Calculated properties

When unstrained YCuO2 (phase not stated) is measured, the optical gap is 3.5 eV. With HSEsol, we obtain for delafossite YCuO2 (space group R-3m) (+4.5% shear deformation between [11-20] and [1-100]) a theoretical energy gap of 3.78 eV. Calculations on orthorhombic InAl2P3 (space group Imm2) (4 GPa) with r2SCAN yield a theoretical energy gap of 1.77 eV. Calculations on orthorhombic Sn2Mo2CGe3 (space group Pmm2) with HSE06 (remark: doubtful: it relaxed to a cell whose proportions differ from the given one's by over 8%) yield a theoretical energy gap of 0.00 eV. With r2SCAN+D3(BJ), we obtain for AuPt2Zn (space group I-4m2) (-1% biaxial strain in the (001) plane) a theoretical energy gap of 0.00 eV. Calculations on rhombohedral Rb3YBr6 (space group R-3) with PBEsol yield a theoretical energy gap of 4.45 eV. In experiments on CuBS2 (I-42d), the optical gap is 3.61 eV (at an unstated temperature, by diffuse reflectance, on a powder). With HISS, we obtain for chalcopyrite CuBS2 (ε_biax = +0.75% in the (100) plane) a theoretical energy gap of 3.29 eV. Calculations on cubic Mg2PtCu (space group Fm-3m) with HSE06 yield a theoretical energy gap of 0.00 eV. With HSE06, we obtain for monoclinic ordered YAgTe1.5Se0.5 (space group Cm) a theoretical energy gap of 1.34 eV. Calculations on cubic MgMo2O4 (space group Fd-3m) (12 GPa) with HSE06 yield a theoretical energy gap of 0.00 eV. With HSE06, we obtain for rhombohedral ZnIn2SnO6 (space group R3) ([0001] axis strained uniaxially by +1.2%) a theoretical energy gap of 2.94 eV. With CAM-B3LYP, we obtain for hexagonal ordered Al0.5InGa0.5O3 (space group P-6m2) a theoretical energy gap of 6.72 eV. With HSE06, we obtain for monoclinic Ag2CdSnSTe3 (space group Cm) ([010] axis strained uniaxially by -3%) a theoretical energy gap of 0.41 eV.